HSE06 hybrid DFT gives CaLa2SiO6 (R-3) a calculated lowest direct bandgap of 6.502 eV, a G_H of 59.51 GPa, a Young's modulus E in the Hill approximation of 158.2 GPa, an elastic tensor component C11 of 258.5 GPa, an elastic tensor component C12 of 103.2 GPa and an elastic tensor component C13 of 98.77 GPa.
GW (G₀W₀@PBEsol) gives Ca2GeF8 (C2/m) (lattice fixed to that of Sr2GeF8) a calculated lowest direct bandgap of 9.377 eV.
HSE06+D3(BJ) gives TaS2 (R-3m) (at 4 GPa) a calculated E_g of 0.00 eV.
DFT-LDA predicts that zinc-blende ZnS (F-43m) (remark: doubtful: it includes the strain energy of another functional's geometry) has a total energy with respect to the P63mc structure of -3.67 meV per atom.
r2SCAN meta-GGA gives Ba4SrCdN2Bi2 (Cmmm) an enthalpy of formation of -0.90 eV atom⁻¹.
r2SCAN+D3(BJ) gives InGaS3 (indium gallium sulfide) (Cmc21) an orientationally averaged effective hole mass (harmonic average) of 0.805 mₑ.
SevenNet-0 (machine-learned potential) predicts that Hf4BC3 (Pm-3m) has a cell volume per atom of 13.0 A^3/atom.
HISS gives Ni8As2P (C2/m) (under biaxial strain of +1.6% in the (001) plane) an electronic DOS in a window of about ±0.4 eV centered on the Fermi energy of 0.282 states/eV per atom.
r2SCAN+rVV10 predicts that ZrSn2S3Te3 (P3m1) (uniaxial strain ∥ [11-20]: +0.8%) has a calculated E_g of 0.00 eV.
MS-B86bl predicts that Sc2AuAl4Ge2 (scandium gold aluminum germanide) (I4/mmm) has an electronic DOS in a window of about ±0.2 eV centered on the Fermi energy of 0.409 states/eV per atom.
r2SCAN+rVV10 predicts that CoCa2O2Cl2 (I4/mmm) has an enthalpy of formation of -2.47 eV atom⁻¹.
PET-OMAD-S (machine-learned potential) gives Cs2AgGeBr5Cl (I4mm) a lowest optical-branch frequency at the BZ center (negative for an imaginary mode) of 24.90 1/cm.
HSE06 hybrid DFT gives Sn3Se4 (tin selenide) (Pbam) (lattice fixed to that of Pb3Se4) a calculated E_g of 0.00 eV.
HSE06 hybrid DFT gives Mn6S4SeTe (Cm) (+0.5% uniaxial strain along [001]) (remark: not the ground state) a calculated E_g of 1.35 eV.
r2SCAN meta-GGA predicts that Ir8Cu intermetallic (I4/mmm) has a bulk modulus B_0 of 341 GPa.
DFT (PBEsol) predicts that CoAl2 (I4/mmm) (remark: doubtful: differences from other cells or methods may come from unequal k-meshes, smearings or other settings) has an elastic tensor component C11 of 186.7 GPa, an elastic tensor component C12 of 156.5 GPa, an elastic tensor component C13 of 117.8 GPa, an elastic tensor component C33 of 210.6 GPa and an elastic tensor component C44 of 148.6 GPa.
r2SCAN meta-GGA predicts that Ca3FeNb2O9 (calcium iron niobium oxide) (P-3m1) has a near-E_F spin polarization of -92.44 % and a maximum site-projected spin moment of 3.783 μB.
r2SCAN+SOC predicts that A15 Cr3Rh (Pm-3n) (+1% biaxial strain in the (001) plane) has a cell volume per atom of 12.3 A^3/atom.
optB86b-vdW gives MnCu4S5 (manganese copper sulfide) (I-4) an electronic DOS in a window of about ±0.2 eV centered on the Fermi energy of 0.789 states/eV per atom, a near-E_F spin polarization of 7.71 % and a maximum site-projected spin moment of 2.942 μB.
PBEsol+DMFT predicts that MoAl5 (R32) has a calculated E_g of 0.00 eV.
HSE06 hybrid DFT predicts that BeMg2SeTe2 (Imm2) (+2.4% biaxial strain in the (010) plane, other dimensions held) has an avg. NN distance r_NN of 2.507 Å, a shortest Te–neighbor distance in the first coordination shell of 2.458 Å and a longest Te–X distance (X = first-shell neighbor) of 2.458 Å.
DFT (PBEsol) predicts that Au2CuAl4 intermetallic (C2/m) (at 1 GPa) has an electronic DOS in a window of about ±0.2 eV centered on the Fermi energy of 0.285 states/eV per atom.
DFT (PBEsol) gives Ni6RhCo (P4/mmm) an electronic DOS in a window of about ±0.2 eV centered on the Fermi energy of 1.528 states/eV per atom, a near-E_F spin polarization of -66.32 %, a maximum site-projected spin moment of 1.777 μB, a spin-orbit-induced magnetic anisotropy energy (positive for an easy axis) of 0.015 meV per atom, a magnetocrystalline anisotropy energy per unit volume (positive values favor an easy axis) of 0.224 MJ/m³ and an orbital contribution to the magnetic moment of the most magnetic element of 0.100 μB.
DFT (PBEsol) predicts that V8CrFe3 (C2/m) (on the lattice of V8CrW3) has an electronic DOS in a window of about ±0.4 eV centered on the Fermi energy of 1.157 states/eV per atom, a near-E_F spin polarization of 18.58 % and a maximum site-projected spin moment of 1.467 μB.
DFT-LDA predicts that WSn2S4Se2 (P-1) (C2/m order) has a calculated E_g of 0.00 eV.
DFT (PBEsol) predicts that Mn2CuCd intermetallic (F-43m) has an enthalpy of formation of 0.29 eV atom⁻¹.
PET-OMAD-S (machine-learned potential) gives cubic perovskite BaNbO3 (Pm-3m) (-1% biaxial strain in the (110) plane) a cell volume per atom of 13.4 A^3/atom. Measurements on unstrained BaNbO3 (Pm-3m) find a volume of 13.18 Å³/atom (diffraction).
DFT (PBEsol) gives HfFe6Ge6 (P6/mmm) a total magnetic moment per atom of 0.60 μ_B/atom.
r2SCAN+rVV10 predicts that CdSn2Zn3O6 (P4mm) has an enthalpy of formation of -1.19 eV atom⁻¹.
DFT (PBEsol) gives Cd5S2Se2Te (P1) an enthalpy of formation of -0.45 eV atom⁻¹.
LC-ωPBE gives LaBa2SbO6 (Fm-3m) (lattice fixed to that of Ba2DySbO6) a calculated E_g of 11.40 eV.
DFT (PBEsol) gives AlB2-type TaB2 (P6/mmm) (-1% uniaxial strain along [0001]) a cell volume per atom of 9.0 A^3/atom. In experiments on unstrained TaB2 (P6/mmm), the volume is 8.81 Å³/atom (diffraction).